Simulation summary

| crystal | symmetry | method | atomic volume [A^3/atom] | measured |
|---|---|---|---|---|
| InN$_{4}$Sc$_{2}$Y | C2/m, #12 | PBE | 12.7 | - |
| ordered Ta$_{0.5}$Nb$_{0.5}$P | Pc, #7 | PBEsol | 15.5 | - |
| InO$_{3}$Sc | R3c, #161 | PBE | 12.6 | - |
| ordered Mg$_{0.5}$Hg$_{0.5}$O | P3m1, #156 | MACE-MPA-0+D3(BJ) (machine-learned potential) | 14.6 | - |
| Ba$_{2}$O$_{6}$TiZr | P4/mmm, #123 | PBEsol | 13.7 | - |
| Ga4AsP3 | P-43m | LDA | 20.6 | - |
| O$_{2}$Si | P6$_{4}$22, #181 | MACE-MPA-0 (machine-learned potential) | 14.0 | volume 13.23 Å³/atom (diffraction) |
| CaPb3 | Pm-3m | PBEsol | 28.8 | volume 29.25 Å³/atom (diffraction) |
| Al2PAs | R3m | PET-MAD-S 1.6 (machine-learned potential) | 21.7 | - |
| Fe | Fm$\bar{3}$m, #225 | EAM (force field) | 12.2 | volume 11.58 Å³/atom (diffraction) |
| B4 MgO | - | r²SCAN+D4 | 11.7 | MgO (Fm-3m): volume 9.44 Å³/atom (diffraction) |
| GeMgO$_{3}$ ilmenite | - | SevenNet-0 (machine-learned potential) | 10.1 | volume 9.67 Å³/atom (diffraction) |
| ordered LiSe$_{0.25}$S$_{0.75}$ | P3m1, #156 | r²SCAN+rVV10 | 16.9 | - |
| AlAsInSb | P222$_{1}$, #17 | PET-OMat-S (machine-learned potential) | 29.7 | - |
| fcc Ir | Fm-3m | PBE | 14.5 | volume 14.15 Å³/atom (diffraction) |
| CoIrSb$_{2}$Ti$_{2}$ | P$\bar{4}$m2, #115 | PBEsol | 17.7 | - |